Simulation summary

LDA run on Ge3S4Se2 in P-3m1, on the lattice of Sn3S4Se2 finished: calculated band gap = 0.0 eV
PBE run on HfZr3C4 in P-43m, #215 finished: calculated band gap = 0.4 eV
PBE0@PBE run on Ge3Si3N8 in C2, #5, (010)-plane biaxial strain: +1.2% finished: calculated band gap = 4.8 eV
PBE run on CaMnO2 in C2/m, #12, (001)-plane biaxial strain: -2.4% (remark: doubtful) finished: calculated band gap = 1.2 eV
PBEsol run on Pb2CuWO6 in I4/m, #87, +3% axial strain in the [001] direction finished: calculated band gap = 0.0 eV
GW (G₀W₀@PBE) run on InScN2 in P3m1, #156, keeping the InGaN2 lattice finished: calculated band gap = 2.5 eV
r2SCAN run on LiTaF3 in P63/mmc, -2.4% uniaxial strain along [1-100], other dimensions held finished: calculated band gap = 0.0 eV
HSEsol run on SnSSe, two-dimensional crystal finished: calculated band gap = 1.6 eV
vdW-DF-C09 run on NiAsTe in Immm finished: calculated band gap = 0.0 eV
r2SCAN run on Ta2O5 in Cm finished: calculated band gap = 3.5 eV; vs observed: Ta2O5 (phase not stated): band gap 3.9 eV
HSE06 run on NbP in I41md, -3% biaxial strain in the (001) plane, other dimensions held finished: calculated band gap = 0.0 eV; vs observed: unstrained NbP (I41md): band gap 0 eV (a metal, no gap)
mBJ run on rocksalt GeS in Fm-3m, #225 (remark: doubtful: so small a gap may close between the k-points) finished: calculated band gap = 0.0 eV; vs observed: GeS (phase not stated): band gap 1.65 eV (direct)